chalcopyrite CdGeAs2 [I-42d] was studied in PBE+D3, where its formation energy from the elements equals -0.04 eV per atom. In the lab, CdGeAs2 (I-42d) shows a formation enthalpy of -64.8 kJ/mol.
Within r2SCAN+D3, rock-salt EuTe is found to have an a of 6.510 Å. Experimentally, it has a = 6.603 Å (NaCl type).
Within AM05, SrSeO4 [P2_1/c] is found to have an a of 6.892 Å, a lattice parameter b of 7.403 Å, a unit-cell parameter c of 8.676 Å and a β of 126.56 deg. Experimentally, it has b = 7.34 Å (single crystal, single-crystal X-ray diffraction, on the paper's own axes).
heazlewoodite (Ni3S2) was studied in BEEF-vdW, where its longitudinal sound speed equals 5.65 km s⁻¹, its speed of sound (shear) equals 3.00 km s⁻¹ and its θ_Debye equals 415 K.
Within r²SCAN, alpha-Na2IrO3 is found to have an average volume per atom of 11.3 Å³/atom.
Within HSEsol, CsErZnSe3 [Cmcm] is found to have an a of 4.086 Å, a lattice parameter b of 15.815 Å and a unit-cell parameter c of 10.760 Å. In the lab, it shows a = 4.117, b = 15.816, c = 10.857 Å (153 K, diffraction, on the paper's own axes).
IrAs3 [Im-3] was studied in r2SCAN0, where its a equals 8.441 Å. In experiments on it, a = 8.467 Å (skutterudite, 298 K).
Zn2In2S5 [R3m] was studied in rVV10, where its a equals 3.929 Å and its unit-cell parameter c equals 46.231 Å. As measured, it has a = 3.85, c = 46.27 Å (IIIa, 300 K).
Within LDA, rock-salt LaS is found to have a C33 of 235 GPa, a C44 of 22.6 GPa and a C66 of 22.6 GPa.
Within r2SCAN0, Nb [Im-3m] is found to have an a of 3.299 Å. In the lab, it shows a = 3.3 Å (body-centred cubic, 300 K, X-ray diffraction).
Within BLYP, cubic Laves phase LuAl2 [Fd-3m] is found to have a formation energy from the elements of -0.47 eV per atom.
Ca12Al14O33 [I-4] was studied in r2SCANh, where its theoretical band gap E_g equals 2.98 eV. Measurements on Ca12Al14O33 (I-43d) find a band gap of 7.0 eV (stoichiometric insulating C12A7, approximate).